DFT results

## hexagonal AlBaSi [P-6m2]
GGA-PBE results
mean atomic volume: 28 Å^3/atom

## tetragonal GaNdSi [I4_1md]
r²SCAN results
mean atomic volume: 21 Å^3/atom

## NbRuBi [F-43m]
r2SCAN+rVV10 results
mean atomic volume: 20 Å^3/atom

## trigonal Pb4Pd3 [P-3m1]
r2SCAN+rVV10 results
mean atomic volume: 23 Å^3/atom

## cubic ZnCd3Te4 [P-43m]
r2SCAN+rVV10 results
mean atomic volume: 34 Å^3/atom

## orthorhombic AlAcN2 [Cmce]
r2SCAN+rVV10 results
mean atomic volume: 15 Å^3/atom

## MoIrSi [Pnma]
r²SCAN results
mean atomic volume: 14 Å^3/atom

## orthorhombic Ni2Tb5Te2 [Cmcm], no spin
r²SCAN results
mean atomic volume: 25 Å^3/atom

## monoclinic Ac2YGdO6 [P2_1/c]
r²SCAN results
mean atomic volume: 16 Å^3/atom

## tetragonal Sc3BaSb2 [P4/nmm]
GGA-PBE results
mean atomic volume: 30 Å^3/atom

## orthorhombic TiGeSi [Cmcm]
r²SCAN results
mean atomic volume: 15 Å^3/atom

## orthorhombic PdAcGe2 [Immm]
r²SCAN results
mean atomic volume: 22 Å^3/atom

## cubic calcium scandate [Fd-3m]
r²SCAN results
mean atomic volume: 13 Å^3/atom
observed: CaSc2O4 (Pnma): volume 11.80 Å³/atom (diffraction)

## KCdAs [P4/nmm]
r²SCAN results
mean atomic volume: 28 Å^3/atom

## SnTaS2 [P63/mmc]
r²SCAN results
mean atomic volume: 21 Å^3/atom
observed: volume 20.49 Å³/atom (diffraction)

## trigonal ZnMgSeS [P3m1]
r2SCAN+rVV10 results
mean atomic volume: 23 Å^3/atom

## rhombohedral scandium oxyfluoride [R-3m]
r2SCAN+rVV10 results
mean atomic volume: 11 Å^3/atom
observed: ScOF (P21/c): volume 11.46 Å³/atom (diffraction)

## monoclinic Zn3Te2Br2 [Cm]
r2SCAN+rVV10 results
mean atomic volume: 29 Å^3/atom

## wurtzite beryllium telluride [P6_3mc]
r2SCAN+rVV10 results
mean atomic volume: 22 Å^3/atom

## cubic PtCs [Pm-3m]
GGA-PBE results
mean atomic volume: 33 Å^3/atom

## orthorhombic CaSbO2I [Cmcm]
GGA-PBEsol results
mean atomic volume: 20 Å^3/atom

## cubic Au2Zr6O [Fm-3m]
r²SCAN results
mean atomic volume: 19 Å^3/atom

## NaBaScGe2O7 [P-1]
GGA-PBEsol results
mean atomic volume: 14 Å^3/atom

## cubic PbRh [Pm-3m]
r2SCAN+rVV10 results
mean atomic volume: 18 Å^3/atom
observed: PbRh (P6/mmm): volume 20.61 Å³/atom (diffraction)